formula, symmetry, system, lab value, theory, remark, formation energy [eV per atom]
VCo4Al5, No. 123, -, -, SCAN+rVV10, doubtful: it includes the strain energy of another functional's geometry, -0.6
AuCu3-type YPd3, -, -, formation enthalpy = -316 kJ/mol (direct synthesis calorimetry), r2SCAN, -, -0.9
barium ruthenate, No. 186, -, -, MACE-MPA-0 (machine-learned potential), -, -1.9
ScAuAgGa, F-43m, -, -, LDA, doubtful: it includes the strain energy of another functional's geometry, -0.5
Sr5Ta2Sb2O15, No. 156, -, -, MACE-MPA-0 (machine-learned potential), -, -2.7
Zr2Sn3MoSe12, P312, -, -, r²SCAN+rVV10, doubtful: it includes the strain energy of another functional's geometry, -0.7
Ta6W5Co, Immm, -, -, PBEsol, -, -0.1
SnSi4CGe4, P1, -, -, PBEsol, -, 0.1
Y2LuAu5, No. 38, -, -, PBEsol, -, -0.8
CaZn2GaAl, No. 119, -, -, PBEsol, -, -0.3
ruthenium diselenide, No. 12, "two-dimensional crystal, 1L", -, rVV10, -, -0.2
La2Co2Pb3GeSi2, C2, -, -, HSE06, -, -0.3